Task: estimate the RPBE result for cattierite (CoS2).
Answer: lattice constant a 5.565 Å
When it is measured, a = 5.535 Å (pyrite, powder XRD).

Task: estimate the PBE+D3 result for CuSr2O2Br2 in I4/mmm, #139.
Answer: formation energy -1.99 eV per atom

Task: estimate the rVV10 result for FePS3 in C2/m, #12 (remark: in its own antiferromagnetic order).
Answer: magnetic moment 0.00 μB per atom

Q: What does BLYP give for cadmium ferrite (Fe2CdO4)?
A: The lattice constant a is 8.875 Å.
As measured, it has a = 8.69 Å (cF56).

Q: What does CAM-B3LYP give for In4Ba5Te4S7 in Imm2, #44 (using the r2SCAN-rVV10 relaxed structure)?
A: The computed least direct gap is 4.59 eV.
Experimentally, it has a band gap of 2.13 eV (optical absorption edge).

Task: estimate the PBE0 result for thallium sulfide (Tl2S) in R3, #146.
Answer: computed band gap 1.82 eV
Experimentally, it has a band gap of 1.12 eV (anti-CdI2-type superstructure, optical absorption).

Q: What does LDA give for terbium iron oxide (Tb3Fe5O12) in Ia-3d, #230?
A: The formation energy is -2.39 eV per atom.

Task: estimate the B3LYP result for perovskite MnTbO3 (remark: of the electrons alone, at long wavelengths).
Answer: refractive index 2.21 and birefringence 0.0943